{"formula": "MgCdZnS3 (magnesium cadmium zinc sulfide)", "sg": "Imm2", "xc": "PET-OMat-S+D3(BJ) (machine-learned potential)", "remark": "without LO-TO splitting", "maximum zone-center phonon frequency (no LO-TO splitting) [1/cm]": 374}
{"formula": "BaMn2C2 (barium manganese carbide)", "sg": "I4/mmm", "xc": "PBEsol", "remark": "without LO-TO splitting", "maximum zone-center phonon frequency (no LO-TO splitting) [1/cm]": 624}
{"formula": "Ca4PBr5", "sg": "C2/m", "xc": "MACE-MPA-0 (machine-learned potential)", "remark": "without LO-TO splitting", "maximum zone-center phonon frequency (no LO-TO splitting) [1/cm]": 263}
{"formula": "strontium carbonate (SrCO3)", "sg": "P2_1/m", "xc": "PBEsol", "remark": "without LO-TO splitting", "maximum zone-center phonon frequency (no LO-TO splitting) [1/cm]": 1457, "lab value": "SrCO3 (Pnma): highest zone-centre phonon 1546 cm⁻¹ (298 K, Raman spectroscopy)"}
{"formula": "ScCuSnS3 (scandium copper tin sulfide)", "sg": "Cmc2_1", "xc": "PBEsol", "remark": "without LO-TO splitting", "maximum zone-center phonon frequency (no LO-TO splitting) [1/cm]": 314}
{"formula": "AgAuPdSn", "sg": "P3m1", "xc": "PBEsol", "remark": "without LO-TO splitting", "maximum zone-center phonon frequency (no LO-TO splitting) [1/cm]": 199}
{"formula": "Pd-In-Ga compound Pd8InGa2", "sg": "Immm", "xc": "PET-OMAD-S (machine-learned potential)", "remark": "without LO-TO splitting", "maximum zone-center phonon frequency (no LO-TO splitting) [1/cm]": 226}
{"formula": "Nb2V3Mo2", "sg": "R-3m", "xc": "SevenNet-0 (machine-learned potential)", "remark": "without LO-TO splitting", "maximum zone-center phonon frequency (no LO-TO splitting) [1/cm]": 216}
{"formula": "Y-Pd-Ga compound Y2PdGa", "sg": "P4/mmm", "xc": "PET-OMat-S (machine-learned potential)", "remark": "without LO-TO splitting", "maximum zone-center phonon frequency (no LO-TO splitting) [1/cm]": 165}
{"formula": "Fe-Co compound Fe7Co2", "sg": "P-3m1", "xc": "r2SCAN", "remark": "without LO-TO splitting", "maximum zone-center phonon frequency (no LO-TO splitting) [1/cm]": 310}
{"formula": "Cs2BaCd2Te4 (cesium barium cadmium telluride)", "sg": "C2/m", "xc": "PBEsol", "remark": "without LO-TO splitting", "maximum zone-center phonon frequency (no LO-TO splitting) [1/cm]": 159}
{"formula": "Rh-Ni-Ga compound Rh2NiGa3", "sg": "P4/mmm", "xc": "MACE-MPA-0 (machine-learned potential)", "remark": "without LO-TO splitting", "maximum zone-center phonon frequency (no LO-TO splitting) [1/cm]": 212}
{"formula": "Fe-Pt compound FePt4", "sg": "I4/m", "xc": "SevenNet-l3i5 (machine-learned potential)", "remark": "without LO-TO splitting", "maximum zone-center phonon frequency (no LO-TO splitting) [1/cm]": 170}
{"formula": "Ru-Co-Ni compound RuCoNi", "sg": "I4mm", "xc": "PBEsol", "remark": "without LO-TO splitting", "maximum zone-center phonon frequency (no LO-TO splitting) [1/cm]": 260}
{"formula": "Mg-Y-Pd compound MgYPd2", "sg": "P4/mmm", "xc": "PBEsol", "remark": "without LO-TO splitting", "maximum zone-center phonon frequency (no LO-TO splitting) [1/cm]": 280}
{"formula": "Ta2RuCoSi2 (tantalum ruthenium cobalt silicide)", "sg": "R-3m", "xc": "PET-OMat-S (machine-learned potential)", "remark": "without LO-TO splitting", "maximum zone-center phonon frequency (no LO-TO splitting) [1/cm]": 321}
{"formula": "Rb-Mg-Bi compound RbMgBi", "sg": "P4/nmm", "xc": "PBEsol", "remark": "without LO-TO splitting", "maximum zone-center phonon frequency (no LO-TO splitting) [1/cm]": 241}
{"formula": "W-Pt-Ni compound WPt2Ni2", "sg": "C2/m", "xc": "SevenNet-0 (machine-learned potential)", "remark": "doubtful: it relaxed to a cell whose proportions differ from the given one's by over 8%; without LO-TO splitting", "maximum zone-center phonon frequency (no LO-TO splitting) [1/cm]": 211}
{"formula": "Ta-W-Ru compound Ta5WRu4", "sg": "P4/mmm", "xc": "PET-OMAD-S (machine-learned potential)", "remark": "without LO-TO splitting", "maximum zone-center phonon frequency (no LO-TO splitting) [1/cm]": 206}
{"formula": "CaY4Rh5", "sg": "P4/mmm", "xc": "PBEsol", "remark": "without LO-TO splitting", "maximum zone-center phonon frequency (no LO-TO splitting) [1/cm]": 247}
{"formula": "Fe-Pd-Cu compound Fe2Pd6Cu", "sg": "Fmmm", "xc": "PBEsol", "remark": "without LO-TO splitting", "maximum zone-center phonon frequency (no LO-TO splitting) [1/cm]": 246}
{"formula": "La-Ga-Al compound La4Ga2Al", "sg": "R-3m", "xc": "SevenNet-l3i5 (machine-learned potential)", "remark": "without LO-TO splitting", "maximum zone-center phonon frequency (no LO-TO splitting) [1/cm]": 246}
{"formula": "SnTi4C2Se", "sg": "P-6m2", "xc": "PET-OMat-S (machine-learned potential)", "remark": "without LO-TO splitting", "maximum zone-center phonon frequency (no LO-TO splitting) [1/cm]": 589}
{"formula": "Zr-Pd-Ag compound Zr4PdAg", "sg": "P4/mmm", "xc": "EAM (force field)", "remark": "without LO-TO splitting", "maximum zone-center phonon frequency (no LO-TO splitting) [1/cm]": 192}